crystal, symmetry, theory, remark, result, experimental value
Co4CsS4I, Cmmm, r2SCAN meta-GGA, the magnetic order is undecided, net magnetization 0.24 μ_B/atom, -
HgCr2Se4, Fd-3m, r²SCAN+rVV10, -, calculated band gap Eg 0.00 eV, "band gap = 0.27 eV (4.2 K, optical absorption edge at liquid helium temperature)"